crystal  symmetry  functional  result  experiment
Ag3 Fe1 Sc4  P4/mmm, no. 123  r²SCAN  logarithmic volume derivative of the magnetic moment 1.56; hydrostatic bulk modulus 82.6 GPa  -
ZrCoIn  P-62m  r²SCAN  saturation magnetic polarisation Js 0.076 T; spin polarisation P(EF) -11 %  -
Pd₂OCl₂ (palladium(II) oxychloride)  I4₁/amd, no. 141  r²SCAN  shear elastic modulus 13.2 GPa; Young modulus 36.7 GPa; Poisson ratio 0.39; density 4.97 g/cm3; hydrostatic bulk modulus 54.4 GPa; universal anisotropic index 3.2  -
Sr2PbMnCl8  P2/m  r2SCAN+U+rVV10  largest on-site spin moment (sphere-integrated) 4.53 μ_B  -
Sc2PaIO8  Cmmm  r²SCAN  energy above the convex hull 127 meV atom⁻¹; atomisation energy per atom 5.92 eV/atom; density 6.01 g/cm3; E_form (SOC) -2.722 eV/atom  -
Ga1 Mg1 Zr1  I4/mmm, no. 139  r²SCAN  unscreened intraband plasma energy 3.99 eV; lowest principal unscreened plasma frequency 2.36 eV; lowest plasmon excitation energy 14.87 eV; solar absorptivity of the opaque material 46 %; luminous transmittance of a 10 nm thick film 25 %; width of the photon-energy range with hyperbolic dispersion 0.00 eV  -
Ra2Al2O5  Ima2  r²SCAN  Bader partial charge averaged over Ra sites 1.58 e; Bader partial charge averaged over Al sites 2.54 e; Bader partial charge averaged over O sites -1.65 e  -
La1 Pt10 Sr1  Pmmm, no. 47  r²SCAN  imaginary part of the dielectric constant due to interband transitions at 3 eV 13; imaginary part of the dielectric constant due to interband transitions at 5 eV 6.2  -
Ir1 Mo2 Ni1  Pmm2, no. 25  r²SCAN  density of states at the Fermi level with spin-orbit coupling 0.69 per eV per atom  -
C6H15F4NS  P-1  r2SCAN+rVV10  V/N 8.1 Å³/atom  volume = 8.81 Å³/atom (153 K, diffraction)
Ca1 La3 O4 Se3  Amm2, no. 38  r²SCAN  imaginary part of the dielectric constant due to interband transitions at 3 eV 0.89; imaginary part of the dielectric constant due to interband transitions at 5 eV 4.2  -
Br10 O1 Ta2 Te4  P-1, no. 2  HSE  theoretical VBM–CBM gap 1.32 eV  -
Tl3GdBr6  P21/c  r2SCAN+rVV10  size of the spin moment per gadolinium atom with spin-orbit interaction included 6.94 μ_B; net μ_spin (SOC) 6.98 μB per formula unit  -
Ba2Ti6O13  C2/m  r2SCAN+U  band-gap shift per unit pressure -8.3 meV/GPa; theoretical change in band gap per unit volumetric strain 1.09 eV; logarithmic volume derivative of the magnetic moment 1.58; hydrostatic bulk modulus 132 GPa  -
InNb4S8  P63/mmc  r²SCAN  L* value 65; redness (a*) 0.00; CIE 1976 b* coordinate -5; colour coordinate C* (CIELAB) 5  -
As1 Co1 Ni5  P4/mmm, no. 123  r²SCAN  Bader partial charge averaged over Co sites 0.29 e; Bader partial charge averaged over Ni sites -0.01 e; Bader partial charge averaged over As sites -0.23 e  -
C5H7Cl2N5O  Pnma  r2SCAN with spin–orbit coupling  r2SCAN gap with SOC 3.58 eV  -
Mg2 N3 V1  C2/c, no. 15  r2SCAN shifted to the HSE06 gap  theoretical blueshift of the absorption onset from the bandgap 0.41 eV; optical absorption edge at 10 μm⁻¹ (direct transitions only) 2.29 eV; ideal solar cell efficiency η (thickness L = 0.5 μm, direct absorption) 19.2 %  -
Ag5 Ir1 Y6  Cmmm, no. 65  r²SCAN  real permittivity ε′ at 633 nm -3.1; imaginary relative permittivity (2nk) at 633 nm 8.3  -
Zr3IrGa3  Cmcm  r²SCAN  ratio of absorption cross-section to particle volume for a small sphere suspended in water at wavelengths of 400 to 700 nm 17 μm²/μm³; ratio of absorption cross-section to particle volume for a small sphere suspended in water at wavelengths of 700 to 1350 nm 5.6 μm²/μm³  -
Pu2Ti2O7  C2/m  HSE  theoretical smallest direct band-gap energy Eg,dir 3.04 eV  -
Ga1 Rh2 Sc1  P4/mmm, no. 123  r²SCAN  real permittivity ε′ at 633 nm 4.5; imaginary relative permittivity (2nk) at 633 nm 20  -
Y3Mg3RhCuAu  P-6  r²SCAN  enthalpy of formation -0.54 eV/atom  -
As2 Ga2 O7 Ra1  R32, no. 155  r2SCAN shifted to the HSE06 gap  optical absorption edge at 1 μm⁻¹ (direct transitions only) 5.61 eV; theoretical blueshift of the absorption onset from the bandgap 0.13 eV; optical absorption edge at 10 μm⁻¹ (direct transitions only) 5.61 eV; α at 589 nm (direct transitions only) 0.00 per μm; ideal solar cell efficiency η (thickness L = 0.5 μm, direct absorption) 0.0 %  -